DFT results

In the lab, K2PbO3 (P63/mcm) shows a volume of 15.87 Å³/atom (diffraction). At the r²SCAN level, potassium plumbate (K2PbO3) (No. 193) shows a volume of 16 Å³ per atom.

According to r²SCAN, Ni2Au7P (P-6m2) (no spin) has a density of 15.92 g/cm³, a cohesive energy of 3.77 eV/atom and a states at Fermi level of 0.316 per eV per atom.

According to r²SCAN, Ta3OsC (P4/nmm) has a density of 17.09 g/cm³, a cohesive energy of 8.41 eV/atom and a states at Fermi level of 0.33 per eV per atom.

According to r²SCAN, NiMnS2 (P3m1) has a magnetisation of 0.00 T.

According to r²SCAN+U, LiMnWCl6 (R3) has a density of 3.59 g/cm³ and an energy above competing phases of -8 meV/atom.

According to r²SCAN+rVV10, RbLuMgSe3 (No. 63) has a density of 5.08 g/cm³ and a cohesive energy of 4.32 eV/atom.

According to HSE, TlTaWO6 (No. 46) has a volume of 16 Å³ per atom.

According to r²SCAN, Cs2NaBiI6 (I4/m) has a formation energy of -1.2 eV per atom.

According to r²SCAN+rVV10, Cs2Sr2BiAs (No. 99) has a magnetic moment of 0.0 μB per atom.

According to GGA-PBEsol, Sc3Fe2Si3 (Cmcm) has a formation energy of -0.8 eV per atom.

According to r²SCAN, AgBa2WO6 (No. 12) has a volume of 15 Å³ per atom.

At the r²SCAN level, Ruddlesden–Popper Li2SrNb2O7 (No. 139) shows a bulk modulus of 115 GPa.